Simulation summary

## ZrTiO4 (P2/c), (001) surface, 5.2 Å film
vdW-DF-C09 results
E_vac − E_VBM: 6.0 eV

## TiAu2 (#139), (0 0 1) slab, 16.9 Å film
PET-OMat-S (machine-learned potential) results
surface energy γ: 1.6 J m-2

## GeSn5N8 (#6)
PBEsol results
theoretical energy gap: 0.3 eV

## LiH2OBr (Cmcm)
PBEsol results
unit-cell edge length a: 8.024 Å
length of lattice vector b: 7.865 Å
c-axis length: 7.786 Å
lab value: a = 8.062, b = 7.994, c = 7.946 Å (diffraction, on the paper's own axes)

## CrSiTe3 (#148), 2D slab, 1 layer
LDA results
average electron effective mass: 0.61 m_e

## wurtzite CuCl (#186), (11-20) slab, 7.7 Å film
PBE results
surface energy γ: 0.0 J m-2

## Al5GaAs3I3 (#8)
rVV10 results
average DOS within approximately ±0.4 eV of the Fermi level: 0.210 states/eV per atom

## FeB-type TiSi
BLYP results
average DOS within approximately ±0.2 eV of the Fermi level: 0.304 states/eV per atom